- RuMo$_{4}$Ni (P3m1, No. 156), at 10 GPa: DFT-r2SCAN volume per atom 14.2 Å3/atom
- C$_{18}$H$_{8}$N$_{4}$Te$_{2}$ (C2/m, No. 12): r2SCAN+D3(BJ) volume per atom 10.9 Å3/atom
- 3R-CuCNS, -0.8% uniaxial strain along [11-20]: DFT-HSE06 volume per atom 17.9 Å3/atom; vs measured: unstrained CuCNS (Pbca): volume = 16.53 Å³/atom (diffraction)
- RbAlSbH (P6$_{3}$mc, No. 186): DFT-HSE06 volume per atom 27.6 Å3/atom
- MoVSi (Pnma): PET-OMat-S (machine-learned potential) volume per atom 13.9 Å3/atom
- HfPtSe$_{4}$ (P1, No. 1), Cm order with 67% unlike pairs: r2SCAN+D3(BJ) volume per atom 23.3 Å3/atom
- Ru: CHGNet 0.3.0 (machine-learned potential) volume per atom 14.0 Å3/atom; vs measured: volume = 13.57 Å³/atom (diffraction)
- MgCdGe (F$\bar{4}$3m, No. 216): PET-OMAD-S (machine-learned potential) volume per atom 21.7 Å3/atom
- NiAs-type IrSn: DFT-r2SCAN volume per atom 19.5 Å3/atom; vs measured: volume = 19.05 Å³/atom (diffraction)
- Na$_{2}$NiO$_{3}$ (C2/m, No. 12): CAM-B3LYP volume per atom 9.9 Å3/atom
- BaVAs2O8 (C2/m): CHGNet 0.3.0 (machine-learned potential) volume per atom 15.2 Å3/atom; vs measured: BaVAs2O8 (P21/c): volume = 13.99 Å³/atom (diffraction)
- HgCN$_{2}$ (P2$_{1}$/c, No. 14), at 4 GPa: r2SCAN+rVV10 volume per atom 13.7 Å3/atom; vs measured: HgCN2 (P21/c) at ambient pressure: volume = 15.25 Å³/atom (diffraction)
- Ta$_{5}$Al (C2/m, No. 12): PET-OMat-S (machine-learned potential) volume per atom 18.0 Å3/atom
- SrAsH (R3m), +0.75% biaxial strain in the (0001) plane: r2SCAN-L volume per atom 22.4 Å3/atom
- Zr$_{2}$CoNi$_{3}$Ge$_{3}$ (Amm2, No. 38), -1% biaxial strain in the (001) plane: PET-OMat-S (machine-learned potential) volume per atom 14.3 Å3/atom
- Hg$_{2}$Cd$_{3}$Te$_{5}$ (R3m, No. 160), +1% biaxial strain in the (11-20) plane: DFT-PBEsol volume per atom 34.8 Å3/atom
- hcp Pt: DFT-PBEsol volume per atom 15.1 Å3/atom; vs measured: Pt (Fm-3m): volume = 15.09 Å³/atom (diffraction)
- HfTiFe3Sb2 (Cm), R3m order: MACE-MPA-0 (machine-learned potential) volume per atom 15.6 Å3/atom
- In4SSeTe4 (Cm): rVV10 volume per atom 30.2 Å3/atom
- SnPb$_{7}$Se$_{4}$Te$_{4}$ (Pm, No. 6), -2.4% biaxial strain in the (010) plane: rev-vdW-DF2 volume per atom 30.7 Å3/atom
- SrLa$_{3}$Te$_{4}$ (Cmmm, No. 65): DFT-r2SCAN volume per atom 34.8 Å3/atom
- MnRhNiIn (Pmmm): DFT-PBEsol volume per atom 14.2 Å3/atom
- C$_{26}$H$_{18}$Se$_{2}$ (P$\bar{1}$, No. 2), at 0.5 GPa: DFT (LDA) volume per atom 9.4 Å3/atom; vs measured: C26H18Se2 (P-1) at ambient pressure: volume = 11.06 Å³/atom (292 K, diffraction)
- GaInPAs (I$\bar{4}$m2, No. 119): optB88-vdW volume per atom 25.6 Å3/atom
- CrNi2Al3 (P4/mmm): PET-OMat-S (machine-learned potential) (remark: not the ground state) volume per atom 12.6 Å3/atom
- Ga$_{5}$AlN$_{2}$As$_{4}$ (Cm, No. 8), -3% uniaxial strain along [001]: DFT-PBEsol volume per atom 18.0 Å3/atom
- Cd$_{3}$ZnTe$_{4}$ (P$\bar{4}$3m, No. 215): DFT-PBEsol volume per atom 32.6 Å3/atom
- C7H9NO2S (P1), +1.5% biaxial strain in the (100) plane: rVV10 (remark: doubtful: the cell isn't fully relaxed) volume per atom 9.7 Å3/atom; vs measured: unstrained C7H9NO2S (P1): volume = 10.14 Å³/atom (295 K, diffraction)
- Ga$_{4}$AsBi$_{3}$ (P$\bar{4}$3m, No. 215): DFT (LDA) volume per atom 28.3 Å3/atom
- GePbC (I4$_{1}$md, No. 109): DFT-r2SCAN volume per atom 20.5 Å3/atom
- CdHg$_{3}$S$_{4}$ (Amm2, No. 38): DFT-PBEsol volume per atom 25.3 Å3/atom
- Ga$_{3}$PAs$_{2}$ (I$\bar{4}$m2, No. 119): DFT-PBEsol volume per atom 21.8 Å3/atom